Simulation summary

Measurements on ThO2 (Fm-3m) find a highest zone-centre phonon of 465.7 cm⁻¹ (Raman). With GGA-PBEsol, we obtain for ThO2 [P42/mnm] (remark: without LO-TO splitting) a highest phonon wavenumber at q = 0 (without LO–TO splitting) of 659 cm⁻¹.

Calculations on Sc3AlN4 [P4/mmm] with GGA-PBE (remark: without LO-TO splitting) yield a highest phonon wavenumber at q = 0 (without LO–TO splitting) of 733 cm⁻¹.

Calculations on MgZn3S4 [P3m1] (-0.75% biaxial strain in the (0001) plane) with GGA-PBEsol (remark: without LO-TO splitting) yield a highest phonon wavenumber at q = 0 (without LO–TO splitting) of 394 cm⁻¹.

With GFN1-xTB (tight binding), we obtain for B4N3P [Imm2] (remark: without LO-TO splitting) a highest phonon wavenumber at q = 0 (without LO–TO splitting) of 1496 cm⁻¹.

Calculations on HfPtS4 [P2/m] (+2% uniaxial strain along [100]) with MACE-MPA-0+D3(BJ) (machine-learned potential) (remark: without LO-TO splitting) yield a highest phonon wavenumber at q = 0 (without LO–TO splitting) of 338 cm⁻¹.

Experimentally, Si0.5Ge0.5 (diamond-type random alloy, Fd-3m) has a highest zone-centre phonon of 490 cm⁻¹ (film, 300 K, Raman scattering). Calculations on zincblende SiGe [F-43m] with GFN1-xTB (tight binding) (remark: without LO-TO splitting) yield a highest phonon wavenumber at q = 0 (without LO–TO splitting) of 332 cm⁻¹.

Calculations on RbNiCl3 [P63/mmc] with SevenNet-l3i5 (machine-learned potential) (remark: without LO-TO splitting) yield a highest phonon wavenumber at q = 0 (without LO–TO splitting) of 280 cm⁻¹.

Calculations on HfVO4 [I41md] with SevenNet-0 (machine-learned potential) (remark: without LO-TO splitting) yield a highest phonon wavenumber at q = 0 (without LO–TO splitting) of 736 cm⁻¹.

With SevenNet-l3i5 (machine-learned potential), we obtain for AlB2-type NbB2 [P6/mmm] (remark: without LO-TO splitting) a highest phonon wavenumber at q = 0 (without LO–TO splitting) of 795 cm⁻¹.

Experimentally, unstrained CuCl (F-43m) has a highest zone-centre phonon of 166 cm⁻¹ (4.2 K, inelastic neutron scattering). With PET-OMat-S+D3(BJ) (machine-learned potential), we obtain for wurtzite CuCl [P63mc] (+2% uniaxial strain along [1-100], other dimensions held) (remark: without LO-TO splitting) a highest phonon wavenumber at q = 0 (without LO–TO splitting) of 266 cm⁻¹.

Calculations on AlBN2 [R3m] (-2% biaxial strain in the (0001) plane) with GGA-PBEsol (remark: without LO-TO splitting) yield a highest phonon wavenumber at q = 0 (without LO–TO splitting) of 1029 cm⁻¹.

Measurements on unstrained InSe (gamma (layered), R3m) find a highest zone-centre phonon of 227 cm⁻¹ (Raman). With GGA-PBE, we obtain for InSe [I4/mcm] (on the lattice of InTe) (remark: without LO-TO splitting) a highest phonon wavenumber at q = 0 (without LO–TO splitting) of 205 cm⁻¹.